ordered CdBeS0.5Se1.5 (P3m1, #156)
functional: DFT-HSE06
volume: 22 Å³/atom

ordered Mg1.75Zn0.25Sn (P-43m, #215)
functional: SevenNet-0 (machine-learned potential)
volume: 26 Å³/atom

HfZr2Cu (P4/mmm, #123), +1.6% equibiaxial strain in (001)
functional: DFT-r2SCAN
volume: 20 Å³/atom

MnPd (P4/mmm, #123)
functional: mBEEF
volume: 15 Å³/atom
observed: volume = 14.84 Å³/atom (diffraction)

2H-YCuO2, +0.5% equibiaxial strain in (0001)
functional: DFT-r2SCAN
volume: 15 Å³/atom

ordered Al2CS0.5Se0.5 (I-4, #82)
functional: PET-OMAD-S (machine-learned potential)
volume: 16 Å³/atom

hafnium diselenide (Pbca, #61)
functional: DFT-r2SCAN
volume: 23 Å³/atom

Ta4CuAl3 (P3m1, #156)
functional: DFT-HSE06
volume: 17 Å³/atom

YCo2Ge2 (I4/mmm, #139), +1.5% equibiaxial strain in (001)
functional: DFT-PBEsol
volume: 15 Å³/atom

SnCd3SSe3 (R3m, #160), under an applied pressure of 1.5 GPa
functional: PBEsol+D3(BJ)
volume: 21 Å³/atom

SrRu2SiGe (I4mm)
functional: DFT-HSE06
volume: 19 Å³/atom

MgPt3O8 (R-3m, #166)
functional: BEEF-vdW
volume: 13 Å³/atom

HCoO2 (Cmc21, #36)
functional: vdW-DF-cx
volume: 8 Å³/atom
observed: HCoO2 (P63/mmc): volume = 7.77 Å³/atom (diffraction)

Ni2Ga2Sn (P-3m1, #164)
functional: DFT-r2SCAN
volume: 15 Å³/atom

Mo2RuRh3Si2 (I4mm, #107)
functional: PET-OMat-S (machine-learned potential)
volume: 14 Å³/atom

ordered Zn0.25Cd0.25Hg0.5Te (P-42m, #111)
functional: revTPSS
volume: 33 Å³/atom

ordered Sn0.1Si0.3Ge0.6 (Cm, #8)
functional: DFT-r2SCAN
volume: 23 Å³/atom

AgGeNO (Pmc21, #26)
functional: DFT-PBEsol
volume: 15 Å³/atom

In3AlP3As (Cm)
functional: DFT-PBEsol
volume: 25 Å³/atom

TaWS4 (P-6m2, #187)
functional: BEEF-vdW
volume: 20 Å³/atom

Sc4S (R-3m, #166)
functional: HSEsol
volume: 22 Å³/atom

Ga3Al2P4Bi (R3m, #160)
functional: GFN1-xTB (tight binding)
volume: 25 Å³/atom

Sb2GeTe4 (C2/m, #12)
functional: DFT (LDA)
volume: 31 Å³/atom

HfTaPdSi2 (Cm)
functional: MACE-MPA-0 (machine-learned potential)
volume: 16 Å³/atom